Calculated properties

Task: estimate the DFT (r2SCAN) result for the (11-20) surface of Nb2MoCN2 (P-6m2) (4.4 Å film).
Answer: mean density of states in a window of roughly ±0.2 eV centred on E$_{F}$ 0.709 states/eV per atom

Q: What does DFT (r2SCAN) give for orthorhombic TiSi (Cmmm)?
A: The mean density of states in a window of roughly ±0.4 eV centred on E$_{F}$ is 0.545 states/eV per atom.

Experimentally, Co3O4 (Fd-3m) has a = 8.083 Å (normal spinel, powder XRD).
Q: What does DFT-PBEsol give for Co3O4 (Fd-3m)?
A: The lattice parameter a is 7.975 Å.

Experimentally, BaS (cubic, Fm-3m) has an ionisation energy of 4.9 eV (298 K, photoelectric threshold).
Q: What does WC give for B1 BaS (110) (slab thickness = 17.8 Å)?
A: The ionisation energy is 3.8 eV.

Q: What does DFT-PBEsol give for trigonal Ru$_{2}$Ir (0001) (P$\bar{3}$m1) (slab thickness = 19.7 Å)?
A: The mean density of states in a window of roughly ±0.2 eV centred on E$_{F}$ is 1.105 states/eV per atom.

Task: estimate the DFT-PBEsol result for rhombohedral Pb$_{2}$CGe (R3m).
Answer: volume per atom 26 Å³/atom

Task: estimate the PET-OMat-S (machine-learned potential) result for a Li-for-Mg substitution in orthorhombic MgHfB$_{4}$ (Pmmm) (on 1 of 4 sublattice sites).
Answer: substitutional energy 0.3 eV

Task: estimate the DFT-PBEsol result for a neutral vacancy on the Mg sublattice in orthorhombic CaMgSi (Pnma) (relative to the pure elements, supercell of 24 atoms).
Answer: E$_{f}$ 1.9 eV